{"compound": "ordered In₀.₅Ga₀.₅P", "space_group": "P4̄m2", "system": "in the unit cell of InGaAs₂", "method": "mBJ", "computed smallest direct gap [eV]": 1.009, "experiment": "unstrained In0.5Ga0.5P (alloy, F-43m): band gap 1.9 eV (298 K, direct, disordered, lattice-matched to GaAs, spectroscopic ellipsometry)"}
{"compound": "ScSbSe2Te", "system": "sheet, +0.5% biaxial strain in its plane", "method": "HSEsol", "computed smallest direct gap [eV]": 1.722}
{"compound": "alpha-cristobalite SiO₂", "method": "PBEsol", "computed smallest direct gap [eV]": 5.552, "experiment": "SiO2 (P42/mnm): optical gap 8.75 eV (single crystal, 290 K, optical absorption threshold)"}
{"compound": "BiSbS₃", "system": "sheet", "method": "PBE0@PBE", "computed smallest direct gap [eV]": 2.330}